Simulation summary

tetragonal Pt2Si, +0.5% (001) biaxial strain by r2SCAN meta-GGA => volume 15.5 Å³ per atom [experiment: unstrained Pt2Si (I4/mmm): volume = 15.49 Å³/atom (diffraction)]
Al2GaInN4 (Cm, No. 8) by DFT (PBEsol) => volume 11.9 Å³ per atom
BAl2N3 (P3m1), at 3 GPa by PET-OMAD-S (machine-learned potential) => volume 8.9 Å³ per atom
Cd2SnGeO6 (R3) by DFT-LDA => volume 11.0 Å³ per atom
BiLi2SbS4 (Pmma, No. 51) by SevenNet-l3i5 (machine-learned potential) => volume 21.9 Å³ per atom
Cu (Fm-3m, No. 225), uniaxial [111] strain of +1% by EAM (force field) => volume 11.9 Å³ per atom [experiment: unstrained Cu (Fm-3m): volume = 11.58 Å³/atom (diffraction)]
ZrTiSe4 (I-4m2) by PW91 => volume 25.3 Å³ per atom [experiment: ZrTiSe4 (P2/m): volume = 23.13 Å³/atom (diffraction)]
HgKCl3 (Pm-3m, No. 221), external pressure of 0.5 GPa by r2SCAN meta-GGA => volume 29.0 Å³ per atom